In3GaSe4 (P3m1), Si substituting for In (site 3 of 3), 8.33% Si
functional: r2SCAN+D3(BJ)
lattice parameter along the a axis: 3.946 angstrom
unit-cell parameter c: 16.68 angstrom
avg. dopant–NN distance (4 neighbors): 2.420 angstrom
atomic volume change ΔΩ/Ω0: -0.793 %

FeB-type TiSi
functional: WC
DOS near EF (about ±0.2 eV): 0.299 states/eV per atom

NiPtFeMn (P4mm), neutral V_Pt, 32 atoms per supercell
functional: PBEsol
average outward displacement of the defect's nearest neighbors: -0.050 angstrom
largest displacement of a host atom: 0.060 angstrom

BaClBr (P4/nmm), neutral Br vacancy, 24-atom cell
functional: PBE
average outward displacement of the defect's nearest neighbors: -0.011 angstrom
largest displacement of a host atom: 0.071 angstrom

antifluorite Li2S (Fm-3m)
functional: PBE
εs: 8

ordered Zn₀.₅Cd₀.₅Ni₂O₄ (F4̄3m)
functional: MACE-MPA-0 (machine-learned potential)
ω_max(Γ) of the simulation cell: 607.8 cm^-1

TiSn3S8 (R-3m), Te substituting for S (next to 2 Sn and 1 Ti), 1 in 16
functional: LDA
remark: doubtful: it includes the strain energy of another functional's geometry
substitution energy: 0.8 eV

WSiC₂ (P3m1)
functional: PBE+rVV10L
DOS near EF (about ±0.4 eV): 0.339 states/eV per atom

BAlN₂ (P3m1), (112̄0)-oriented surface, film 4.3 angstroms in thickness
functional: HSE06
calculated direct gap Eg,dir: 3.143 eV

TiMoN2 (P-3m1)
functional: PBEsol
atomic volume: 10 A^3/atom

Si₃CGe₂ (Cm), As_C (site 2 of 2), 1-in-6 replacement
functional: GFN1-xTB (tight binding)
DOS near EF (about ±0.4 eV): 0.156 states/eV per atom

AlGa₂As₂Sb (Imm2), (010)-oriented surface, film 4.1 angstroms in thickness
functional: PBEsol
ionisation energy: 5.0 eV

β-brass (CuZn) (Pm-3m)
functional: MACE-MPA-0 (machine-learned potential)
atomic volume: 13 A^3/atom
experimental value: volume 12.77 Å³/atom (diffraction)

ordered Sn₀.₅Si₀.₂₅Ge₀.₂₅O₂ (P1)
functional: PBE
ΔEf: -1.7 eV per atom

InYN₂ (P4/mmm), (110)-oriented surface, film 11.9 angstroms in thickness
functional: PBEsol
γ_surf: 0.9 J/m²

WNbS₄ (P6̄m2), Cl_S (next to 3 W), 1-in-16 replacement
functional: MACE-MPA-0 (machine-learned potential)
remark: doubtful: it includes the strain energy of another functional's geometry
substitution energy: 0.9 eV